Calculated properties

We ran DSH on a neutral O vacancy (site 5 of 6) in Mg2CuTeO6 (P1) (30-atom cell) (remark: doubtful) and found that its calculated widest gap near the Fermi level is 3.517 eV. We ran BEEF-vdW on Nb at the Hf position (NbHf) (next to 3 C and 3 N) in Hf2ZrC2N (P3m1) (substitution level 1/8) and found that its substitution energy is 1.26 eV. When Bi at the Sb position (BiSb) in Sc4Ge2Sb (I-42d) (substitution level 1/4) is calculated with DFT (r2SCAN), the substitution energy is 0.72 eV. We ran DFT (r2SCAN) on Ag substituting for Au (14-fold site) in BaAu8Cu4 (C2/m) (1 in 16) and found that its substitution energy is 0.06 eV. We ran AM05 on Ga at the Cu position (GaCu) in auricupride (AuCu3) (substitution level 1/24) (remark: doubtful) and found that its density of states within about 0.4 eV of the Fermi level is 0.302 states/eV per atom. When LaYLu4N6 (C2) is calculated with DFT (r2SCAN), the hole mass (harmonic mean over directions) is 0.388 m_e. We ran hybrid DFT (HSE06) on the (010) surface of Fe-Co-Al compound Fe2Co2Al7 (C2/m) (11.1 Å thick) (remark: doubtful: the k-mesh, or the interpolation on it, may be too coarse) and found that its work function is 4.01 eV. When Ag at the Pt position (AgPt) in Cs3PtH5 (cesium platinum hydride) (P4/mbm) (substitution level 1/4) is calculated with DFT (r2SCAN), the substitution energy is 3.10 eV. We ran HISS on the (11-20) surface of PdPt2NiGe2 (palladium platinum nickel germanide) (P3m1) (8.0 Å thick) and found that its calculated band gap is 0.00 eV. We ran r2SCAN+SOC on neutral Zn on the Cd site (ZnCd) in ordered Cd0.5Hg0.25Zn0.25S (Pmm2) (supercell size: 32 atoms, reference: pure elements) (remark: doubtful: it includes the strain energy of another functional's geometry) and found that its formation energy is -0.25 eV. We ran DFT (PBEsol) on a two-dimensional (2D) nanosheet of HfS2 (hafnium sulfide) and found that its calculated widest gap near the Fermi level is 1.101 eV and its calculated gap between filled and empty levels is 1.101 eV. When the V-Fe-Pt compound VFe2Pt2 (C2/m) is calculated with SevenNet-l3i5 (machine-learned potential) (remark: doubtful: it relaxed to a cell whose proportions differ from the given one's by over 8%), the formation energy is -0.29 eV per atom. When the (110) surface of Fr2NaAlCl6 (francium sodium aluminum chloride) (Fm-3m) (7.3 Å thick) is calculated with DFT (r2SCAN), the ionization energy is 6.82 eV. When the La-Ag-Al compound LaAg2Al2 (P4/nmm) is calculated with DFT (PBEsol), the density of states within about 0.2 eV of the Fermi level is 0.665 states/eV per atom, the shear modulus (Hill average) is 31.75 GPa, the Young's modulus (Hill average) is 84.83 GPa, the elastic constant C11 is 130.8 GPa, the elastic constant C12 is 50.07 GPa and the elastic constant C13 is 76.93 GPa. When Cu at the vanadium position (Cu_{V}) in t-LaVO4 (substitution level 1/6) is calculated with hybrid DFT (HSE06), the calculated gap between filled and empty levels is 0.628 eV and the largest spin moment on one atom is 1.168 μB. When a two-dimensional (2D) nanosheet of ZrS3 (zirconium sulfide) (P21/m) (1 monolayer) is calculated with rVV10, the electron affinity is 4.96 eV. When Hf4VGa3 (I4/mcm) is calculated with DFT (r2SCAN), the density of states within about 0.4 eV of the Fermi level is 0.891 states/eV per atom. We ran AM05 on a neutral Cu-on-Ge antisite in Cu5Ge (Cmmm) (36-atom cell, Ge-rich) (remark: doubtful: it includes the strain energy of another functional's geometry) and found that its formation energy is 0.26 eV. We ran r2SCAN+D3(BJ) on neutral interstitial F (F_{i}) in Mg3CdZn2O6 (magnesium cadmium zinc oxide) (C222) (24-atom supercell) and found that its net spin moment of the cell is 1 μB and its largest spin moment on one atom is 0.224 μB. We ran DFT (r2SCAN) on Bi at the Sn position (BiSn) in a sheet of SnTeS4 (substitution level 1/12) and found that its lattice constant a is 3.749 Å, its lattice constant b is 6.521 Å, its height between the outermost atoms is 3.216 Å, its mean distance from the doped site to its 6 nearest neighbours is 2.813 Å and its change in area per atom is 0.494 %. When the (100) surface of tetragonal HfO2 (7.1 Å thick) is calculated with optB88-vdW, the electron affinity is 2.43 eV. In experiments on HfO2 (phase not stated), the electron affinity is 2.7 eV. When the (100) surface of Ti-Fe compound Ti4Fe (I4/m) (10.6 Å thick) is calculated with vdW-DF-cx, the calculated band gap is 0.00 eV. When the Ir-Rh-Ga-Al compound IrRhGa8Al2 (I422) is calculated with OFR2, the density of states within about 0.4 eV of the Fermi level is 0.361 states/eV per atom and the energy of mixing from IrGa4Al and RhGa4Al in the I4/mcm structure is -0.515 meV/atom. We ran WC on Cd at the Al position (CdAl) in BiAlB2O6 (C2) (substitution level 1/4) and found that its net spin moment of the cell is 1 μB and its largest spin moment on one atom is 0.246 μB. We ran revTPSS on AgCdHgBSe4 (I-4) (remark: doubtful: it includes the strain energy of another functional's geometry) and found that its formation energy is -0.16 eV per atom. When the V-Co-Ga compound VCo4Ga3 (I4/mmm) is calculated with DFT (PBEsol), the transverse speed of sound in a polycrystal is 3.078 km/s and the elastic Debye temperature is 455.1 K. We ran hybrid DFT (HSE06) on the (100) surface of Pd-Sn compound Pd5Sn (C2/m) (4.1 Å thick) and found that its work function is 4.42 eV. When Cd at the In position (CdIn) in InAl2NP2 (Imm2) (substitution level 1/5) is calculated with hybrid DFT (HSE06) (remark: doubtful), the net spin moment of the cell is 0.500 μB and the largest spin moment on one atom is 0.062 μB. We ran DFT (PBEsol) on ordered Sr1.5Ca0.5Zn (P4/mmm) and found that its lowest optical phonon at the zone centre (negative if imaginary) is 49.12 cm⁻¹. When Co substituting for Bi in Bi2O2Te (I4/mmm) (1 in 10) is calculated with hybrid DFT (HSE06), the density of states within about 0.4 eV of the Fermi level is 0.129 states/eV per atom, the spin polarisation near the Fermi level is 0.66 %, the net spin moment of the cell is 3.017 μB and the largest spin moment on one atom is 2.657 μB. We ran DFT (PBEsol) on NiPbF6 (nickel lead fluoride) (R-3) and found that its volume is 13.6 Å³ per atom. Experiment gives it a volume of 13.71 Å³/atom (diffraction). When the (100) surface of Ag4Al3 (Immm) (7.6 Å film) is calculated with v2-sregTM, the density of states within about 0.2 eV of the Fermi level is 0.296 states/eV per atom.